First-principles data

Compound, Symmetry, System, Functional, Remark, Result, measured
zinc-blende CuCl, -, "+2% uniaxial strain along [001], other dimensions held", MACE-MPA-0 (machine-learned potential), -, lowest Γ-point phonon frequency excluding acoustic modes (imaginary reported as negative) 131.5 1/cm, -
monoclinic TaSi₃C₂Ge₂, Cm, -, MACE-MPA-0 (machine-learned potential), -, bulk modulus B0 110 GPa, -
iodargyrite (AgI), -, -, PW91, -, volume 36 Å³ per atom, volume = 34.03 Å³/atom (diffraction)
rhombohedral Nb₂Hf₃N₅, R3̄m, +1% uniaxial strain along [1-100], PET-OMat-S (machine-learned potential), -, volume 11 Å³ per atom, -
orthorhombic Ge₂SiC, Pmm2, +2% uniaxial strain along [010], r²SCAN, -, average DOS within approximately ±0.2 eV of the Fermi level 0.203 states/eV per atom; average band velocity magnitude at EF 9.796 10⁵ m/s; total energy per atom referenced to zero strain 3.354 meV/atom; uniaxial stress (tension positive) 3.148 GPa, -
orthorhombic Sn₄SrBa₃O₁₂, Pmm2, -, TASK, -, computed lowest direct band-gap energy E_dir 2.631 eV, -
calcite-type GaBO₃, -, +1% biaxial strain in the (0001) plane, MACE-MPA-0 (machine-learned potential), -, "total energy per atom referenced to zero strain 2.616 meV/atom; average in-plane normal stress (+ tensile, − compressive) 4.599 GPa", -
TiO2, P6222, -, LDA, -, volume 19 Å³ per atom, "TiO2 (P42/mnm): volume = 10.39 Å³/atom (300 K, diffraction)"
orthorhombic PdBa₂O₃, Immm, +3% biaxial strain in the (001) plane, r²SCAN, -, lattice constant a 3.959 Å; lattice parameter b 4.227 Å; unit cell dimension c 13.09 Å; crystal density 6.504 g/cm3; average nearest-neighbor distance ⟨dNN⟩ 2.241 Å; smallest first-neighbour distance of palladium 2.047 Å, "PdBa2O3 (Immm): a = 3.836, b = 4.08, c = 13.335 Å (diffraction, on the paper's own axes)"
orthorhombic Al₂GaB₂As₅, Imm2, -3% uniaxial strain along [100], MACE-MPA-0+D3(BJ) (machine-learned potential), -, lowest Γ-point phonon frequency excluding acoustic modes (imaginary reported as negative) 61.74 1/cm, -
Fe5Cu3, I4/mmm, -, PBEsol, -, average DOS within approximately ±0.2 eV of the Fermi level 0.857 states/eV per atom; spin polarization near the Fermi level -46.58 %; largest on-site spin moment 2.578 μB, -
trigonal Zn₃S₂Se, P3m1, -, MACE-MPA-0 (machine-learned potential), -, volume 21 Å³ per atom, -
tetragonal PbSi₉, I4̄, -, GFN1-xTB (tight binding), -, computed VBM–CBM gap 0.3 eV, -
tetragonal NbTaTiC₃, I4mm, -1% uniaxial strain along [110], r2SCAN+rVV10, -, average DOS within approximately ±0.2 eV of the Fermi level 0.317 states/eV per atom, -
rhombohedral CdMnTe₂, R3m, -, PBEsol, not the ground state, largest on-site spin moment 4.260 μB, -
trigonal MoWS₃Se, P3m1, -3% biaxial strain in the (0001) plane, PBE+D3(BJ), -, volume 17 Å³ per atom, -
CsCl-type CoSi, -, on the lattice of CoAl, PBEsol, -, largest on-site spin moment 0.599 μB; Hill shear modulus 15.48 GPa; Hill Young's modulus EH 44.94 GPa; ν_VRH 0.452, -
hexagonal GeSiC₂, P6̄m2, -0.5% uniaxial strain along [0001], PBE+D3(BJ), without LO-TO splitting, ω_max(Γ) 921 1/cm, -
orthorhombic TiCsSSe, Pmm2, -, PBEsol, -, magnetic moment per atom 0.2 μB/atom, -
orthorhombic Sn₂Cs₂Br₃I₃, Pmmm, -1.5% biaxial strain in the (001) plane, LDA, -, volume 40 Å³ per atom, -
tetragonal Sn₄As, I4/mmm, -, PBE+rVV10L, -, enthalpy of formation 0.0 eV per atom, -
trigonal AlGaInP₃, P3m1, -2% biaxial strain in the (0001) plane, HSE06@PBE, -, computed VBM–CBM gap 1.9 eV, -
Th2FeN3, Immm, -, LDA, -, volume 13 Å³ per atom, -
cubic ScN, -, -, TPSS, -, enthalpy of formation -2.0 eV per atom, "formation enthalpy = -75 kcal/mol, or -1.63 eV/atom (298 K)"
rhombohedral Cd₂SeTe, R3m, +3% biaxial strain in the (0001) plane, HSEsol, -, computed lowest direct band-gap energy E_dir 1.015 eV, -
tetragonal ZrSe₂, P4₂/nmc, -, GFN1-xTB (tight binding), -, computed lowest direct band-gap energy E_dir 0.531 eV, ZrSe2 (P-3m1): smallest direct gap = 1.61 eV
SnZr5N8, F-43m, -, HSE06@PBE, -, computed VBM–CBM gap 2.0 eV, -
tetragonal Zr₂HfPb₃O₉, P4/mmm, -, PBE, -, enthalpy of formation -2.5 eV per atom, -
monoclinic Cd₆SSe₂Te₃, C2/m, -, LDA, -, volume 24 Å³ per atom, -
CoPd, R-3m, -, PBE, -, volume 13 Å³ per atom, -
tetragonal SnZn₄SiO₈, I4̄, -, PET-OMat-S (machine-learned potential), -, lowest Γ-point phonon frequency excluding acoustic modes (imaginary reported as negative) 85.73 1/cm, -
fluorite-type Sn₂Pt, Fm3̄m, -, PET-OMat-S (machine-learned potential), -, bulk modulus B0 92 GPa, -